Computed values

When Ni$_9$ZnSn$_2$ [P4/mmm] is calculated with DFT-PBEsol, the magnetic moment per atom is 0.12 μ_B/atom.
We ran DFT-HSE06 on LaSiO [R-3m] and found that its electron effective mass is 0.31 mₑ.
We ran DFT-PBEsol on Ca$_2$NbN$_3$ [C2/c] (biaxial ε$_∥$ = -1%, (010) plane) and found that its directionally averaged hole effective mass (harmonic mean) is 1.776 mₑ, its ΔE vs. the undeformed cell is 1.685 meV per atom and its average in-plane stress (tensile positive) is -1.681 GPa.
We ran DFT-PBEsol on Ge3Bi6SbAs2 [C2/m] and found that its E$_f$ is 0.12 eV per atom.
We ran GW (G₀W₀@PBEsol) on RbHg$_2$GaTe$_4$ [I222] (fixed RbHg$_2$InTe$_4$ cell) and found that its calculated energy gap is 2.00 eV.
We ran DFT-PBEsol on Cu$_7$Si$_2$ [P-3m1] and found that its volume is 11.7 Å³/atom.
We ran DFT-PBEsol on Ti$_3$Pd$_2$PtGe$_2$Si [Amm2] (+1% [001] uniaxial strain) and found that its volume is 15.0 Å³/atom.
When Ni$_5$FeCo$_4$ [P4/mmm] is calculated with SOGGA, the average DOS within approximately ±0.2 eV of the Fermi level is 1.419 states/eV per atom, the spin polarization P close to the Fermi level is -78.70 % and the maximum spin magnetic moment on a single atom is 2.698 Bohr magnetons.
When CuTlSeS [P-4] is calculated with PET-MAD-S 1.6 (machine-learned potential) (remark: without LO-TO splitting), the highest phonon wavenumber at q = 0 (without LO–TO splitting) is 289 1/cm.
When Hf$_2$WPt [P4/mmm] is calculated with DFT-PBEsol, the volume is 17.7 Å³/atom.
When orthorhombic Cu$_2$CdGeS$_4$ (+1.6% [001] uniaxial strain) is calculated with DFT-PBEsol, the electron effective mass is 0.09 mₑ.
When C$_5$H$_8$Cl$_8$Nb$_2$O$_5$ [P2$_1$/c] is calculated with PET-OMat-S+D3(BJ) (machine-learned potential), the volume is 16.2 Å³/atom. Experimentally, it has a volume of 15.98 Å³/atom (173 K, diffraction).
When Mo3ReS8 [P-6m2] is calculated with rev-vdW-DF2, the volume is 17.7 Å³/atom.
We ran PET-OMat-S (machine-learned potential) on ordered Sr$_{1.5}$Ca$_{1.5}$Pb$_5$ [C2] and found that its volume is 32.8 Å³/atom.
We ran HSE06+D3 on SnPt$_2$S$_3$Se$_3$ [P3m1] (biaxial ε$_∥$ = -1.6%, (0001) plane) and found that its calculated energy gap is 1.28 eV.
We ran SOGGA on V3FeAl2C2 [P3m1] (+2% biaxial strain in the (0001) plane, other dimensions held) and found that its magnetic moment per atom is 0.23 μ_B/atom.
We ran DFT-r2SCAN on Si5C3Ge2 [P3m1] and found that its volume is 14.0 Å³/atom.
When AuNi$_4$In [P-6m2] is calculated with DFT-PBEsol, the average DOS within approximately ±0.2 eV of the Fermi level is 1.007 states/eV per atom.
We ran SG4 on SrLaZn$_2$Si$_2$ [P-3m1] and found that its E$_f$ is -0.57 eV per atom.
We ran PET-MAD-S 1.6 (machine-learned potential) on Te$_3$P$_4$ [R-3m] (remark: doubtful: it includes the strain energy of another functional's geometry) and found that its E$_f$ is 0.25 eV per atom.
When Mo$_3$S$_4$Se$_2$ [Cm] (at 6 GPa) is calculated with rev-vdW-DF2, the calculated direct band gap is 0.955 eV.
We ran rVV10 on CS$_2$ [Cmce] (at 2 GPa) and found that its calculated energy gap is 2.25 eV.
We ran MACE-MPA-0 (machine-learned potential) on NbNi4Pd2Zn [P-4m2] and found that its bulk modulus B is 176 GPa.
When Li$_6$PO$_5$Br [F-43m] (biaxial ε$_∥$ = +1%, (001) plane) is calculated with DFT-PBEsol, the calculated direct band gap is 5.212 eV.